With r²SCAN, we obtain for hexagonal iridium indium tin boride Ir6InSn2B3 in P-62m, #189 an average volume per atom of 15 Å³ per atom.
Calculations on tetragonal tantalum niobium sulfide TaNbS in P4/nmm, #129 with r²SCAN yield an average volume per atom of 17 Å³ per atom.
With r²SCAN, we obtain for cubic Ti4GaSe4S4 in F-43m, #216 an average volume per atom of 21 Å³ per atom.
Calculations on Rb4Ag3Cl10 in I4/mmm with r²SCAN+rVV10 yield an average volume per atom of 27 Å³ per atom.
Calculations on α-Gd with r²SCAN yield an average volume per atom of 34 Å³ per atom. When Gd (P63/mmc) is measured, the volume is 33.10 Å³/atom (diffraction).
With r²SCAN, we obtain for Sr3PdO4 in P2/m an average volume per atom of 16 Å³ per atom.
With r²SCAN+rVV10, we obtain for Sr5Bi2Te2 in P21 an average volume per atom of 37 Å³ per atom.
Calculations on trigonal beryllium tungsten nitride Be3WN4 in P-3m1, #164 with r²SCAN yield an average volume per atom of 9 Å³ per atom.
With r²SCAN+rVV10, we obtain for orthorhombic lithium cadmium tin sulfide Li2CdSnS4 in C222_1, #20 an average volume per atom of 24 Å³ per atom. Experimentally, Li2CdSnS4 (Pmn21) has a volume of 22.48 Å³/atom (296 K, diffraction).
With r²SCAN, we obtain for monoclinic potassium mercury molybdenum oxide K4HgMo3O12 in C2/c, #15 an average volume per atom of 18 Å³ per atom.
Calculations on tetragonal Sr2Ca2Be3SO4F12 in P-4m2, #115 with r²SCAN+rVV10 yield an average volume per atom of 13 Å³ per atom.
With r²SCAN, we obtain for monoclinic mercury gallium sulfide Hg3Ga2S6 in P2_1, #4 an average volume per atom of 24 Å³ per atom.
With HSE, we obtain for CuMgHgInS4 in I-4 an average volume per atom of 23 Å³ per atom.
With r²SCAN, we obtain for orthorhombic zirconium technetium germanide ZrTc4Ge2 in Cmmm, #65 an average volume per atom of 16 Å³ per atom.
Calculations on cubic yttrium scandium oxide YSc3O6 in Ia-3, #206 with HSEsol yield an average volume per atom of 12 Å³ per atom.
Calculations on monoclinic BiBO3 in Cc, #9 with r²SCAN yield an average volume per atom of 13 Å³ per atom. Experimentally, BiBO3 (P21/c) has a volume of 13.07 Å³/atom (diffraction).